Hf2SnS6 (C2/m), sheet, 2 layers by r2SCAN+D3(BJ) → ionization potential (IP) 6.89 eV
BaTiO3 (Pm), La substituting for Ba, 1 in 6 by DFT-PBEsol → length of lattice vector a 3.970 angstrom, lattice constant b 3.969 angstrom, c 3.971 angstrom, ⟨d$_{NN}$⟩ (dopant site, 12-fold coordination) 2.736 angstrom, relative variation of the volume per atom -2.607 %
Co2SbAsS2 (P21) by PET-OMat-S (machine-learned potential) → V/N 15.6 Å^3/atom
HfSn$_3$Se$_8$ (P2/m), substitutional Te on the Se site (site 3 of 4), 1 in every 16 substituted by PBE+D3(BJ) → length of lattice vector a 6.057 angstrom, lattice constant b 3.820 angstrom, c 13.36 angstrom, ⟨d$_{NN}$⟩ (dopant site, 3-fold coordination) 2.908 angstrom, relative variation of the volume per atom 1.354 %
Ba2LaTaO6 (C2/m), (010) surface, 9.2 Å film by SevenNet-0 (machine-learned potential) → γ$_{surf}$ 1.00 J m⁻²
SrAg$_2$Au$_3$ (Cmmm) by PET-OMAD-S (machine-learned potential) → Hill-averaged shear modulus G$_H$ 31.69 GPa, Young's modulus (Voigt–Reuss–Hill average) 85.32 GPa, highest Γ-point phonon frequency of the simulation cell 198.8 cm-1, enthalpy of mixing ΔH$_{mix}$ from the P6/mmm end members SrAg$_5$ and SrAu$_5$ -35.08 meV per atom, isotropic Poisson ratio (VRH) 0.346, speed of sound (longitudinal, polycrystalline) 3.352 km s⁻¹
PtCuAl$_4$(100) surface (I422), t$_{film}$ = 6.1 Å by DFT-PBE → WF 4.35 eV
3C-SiC (F-43m), As substituting for C, 1 in 27 by HSE03 (remark: doubtful) → total spin magnetic moment of the cell 0.250 μ_B, largest local magnetic moment (spin contribution) 0.005 μ_B
alpha-GeSe by PBE0@PBE → calculated lowest direct band-gap energy E$_{dir}$ 2.135 eV [experiment: smallest direct gap = 1.15 eV (single crystal, room-temperature absorption)]
Hf3Zr2TiN6 (C2/m) by DFT-PBEsol → min. internuclear distance 2.191 angstrom
PdSeS(100) surface (P2$_1$2$_1$2$_1$), t$_{film}$ = 8.4 Å by DFT-PBEsol → average nearest-neighbor distance ⟨d$_{NN}$⟩ 2.264 angstrom, slab thickness d between the centres of the outermost atoms 6.774 angstrom, min. internuclear distance 2.209 angstrom
MoSeTe (Cm) by DFT-HSE06 → calculated lowest direct band-gap energy E$_{dir}$ 1.387 eV